LAK gives zinc-blende gallium antimonide (uniaxial strain ∥ [001]: -2%) an atomic volume of 30.4 A^3/atom. LDA predicts that B2 rhodium aluminide (Pm-3m, cubic) has an atomic volume of 12.9 A^3/atom. LDA gives Heusler ScCu2Ga (Fm-3m, cubic) an atomic volume of 13.7 A^3/atom. Measurements on it find a volume of 14.59 Å³/atom (diffraction). optB88-vdW predicts that sphalerite (zinc sulfide) has an atomic volume of 20.0 A^3/atom. As measured, ZnS (F-43m) has a volume of 20.51 Å³/atom (diffraction). MACE-MPA-0 (machine-learned potential) gives InAlN2 (R3m) an atomic volume of 13.1 A^3/atom. r²SCAN predicts that MoV2 (Fd-3m, cubic) has an atomic volume of 14.2 A^3/atom. PBEsol gives alpha-Ti (P63/mmc) an atomic volume of 16.7 A^3/atom. Experimentally, Ti (P63/mmc) has a volume of 17.66 Å³/atom (diffraction). EAM (force field) gives L12 MgAg3 (Pm-3m) (-0.8% biaxial strain in the (001) plane) an atomic volume of 18.1 A^3/atom. In the lab, unstrained MgAg3 (Pm-3m) shows a volume of 17.34 Å³/atom (diffraction).